According to DFT (r2SCAN), the titanium tantalum nitride Ti7TaN8 [Fm-3m] has a bulk modulus of 302 GPa.
According to r2SCAN+U, Mn13Al4Ge2Sb2O28 [C2/m] has a bulk modulus of 141 GPa.
According to r2SCAN+U, Ca4Mn3O10 [Pbca] has a bulk modulus of 172 GPa.
At the DFT (r2SCAN) level, Rh4Be3Si [I4/mmm] shows a bulk modulus of 240 GPa.
According to DFT (r2SCAN), the Ca-Rh-Sn compound Ca3Rh4Sn4 [I-43m] has a bulk modulus of 94 GPa.
At the r2SCAN+U level, the cesium cobalt oxide Cs2CoO3 [Cmce] shows a bulk modulus of 31 GPa.
According to DFT (r2SCAN), NbPdGe [Pnma] has a bulk modulus of 188 GPa.
At the DFT (r2SCAN) level, Al2SbP [I-42d] shows a bulk modulus of 71 GPa.
According to DFT (r2SCAN), the yttrium gallium oxide Y4Ga2O [P21/m] has a bulk modulus of 62 GPa.
At the r2SCAN+rVV10 level, the Cu-Sn compound Cu8Sn [I4/mmm] shows a bulk modulus of 152 GPa.
According to DFT (r2SCAN), pyrochlore Sc2Si2O7 has a bulk modulus of 267 GPa.
At the DFT (r2SCAN) level, ZrSiSb [P4/nmm] shows a bulk modulus of 112 GPa.
At the DFT (r2SCAN) level, the scandium platinum silicide Sc2Pt3Si5 [Ibam] shows a bulk modulus of 160 GPa.
According to DFT (r2SCAN), Tl2AsSe [P4/mmm] has a bulk modulus of 53 GPa.
At the DFT (r2SCAN) level, inverse Heusler Fe2CoSi shows a bulk modulus of 216 GPa.
At the DFT (r2SCAN) level, ZrPtZn [Pnma] shows a bulk modulus of 150 GPa.
According to DFT (r2SCAN), the scandium hafnium nitride Sc2Hf3N4 [P-3m1] has a bulk modulus of 213 GPa.
At the DFT (r2SCAN) level, the Gd-Os compound Gd2Os [I4/mmm] shows a bulk modulus of 57 GPa.
According to DFT (r2SCAN), β-ThSiO4 has a bulk modulus of 164 GPa.
At the r2SCAN+rVV10 level, beta-PtO2 [Pnnm] shows a bulk modulus of 244 GPa. In the lab, PtO2 (Pa-3) shows a bulk modulus of 314 GPa.
At the DFT (r2SCAN) level, NiAs-type TiSb [P63/mmc] shows a bulk modulus of 94 GPa.
According to DFT (r2SCAN), the indium gallium oxide In3GaO6 [R-3] has a bulk modulus of 178 GPa.
According to r2SCAN+rVV10, the Li-Ba-Mg compound Li2BaMg3 [P6/mmm] has a bulk modulus of 22 GPa.
At the r2SCAN+rVV10 level, the cadmium zinc selenide Cd2ZnSe3 [Cc] shows a bulk modulus of 58 GPa.
At the r2SCAN+rVV10 level, AgBi3S5 [C2/m] shows a bulk modulus of 50 GPa.
At the DFT (r2SCAN) level, the hafnium niobium antimonide HfNb4Sb4 [I4/m] shows a bulk modulus of 100 GPa.
At the DFT (r2SCAN) level, Gd2SiI2 [P-3m1] shows a bulk modulus of 18 GPa.
According to DFT (r2SCAN), the Ca-Rh-Zn compound CaRhZn2 [Pnma] has a bulk modulus of 63 GPa.
At the DFT (r2SCAN) level, the vanadium rhodium germanide V12RhGe3 [Pmmm] shows a bulk modulus of 206 GPa.
According to DFT (r2SCAN), the barium molybdenum nitride Ba3MoN3 [R-3] has a bulk modulus of 53 GPa.
According to DFT (r2SCAN), CrIrO4 [Cmmm] has a bulk modulus of 257 GPa.
According to DFT (r2SCAN), the lithium bismuth sulfide LiBiS2 [R-3m] has a bulk modulus of 46 GPa.